zinc-blende SiC was studied in PET-MAD-S 1.6+D3(BJ) (machine-learned potential), where its volume equals 10 A^3/atom. In the lab, SiC (F-43m) shows a volume of 10.35 Å³/atom (diffraction).
HgCdAsBr in R3m, No. 160 was studied in PET-OMat-S+D3(BJ) (machine-learned potential), where its E_form equals -0.2 eV/atom.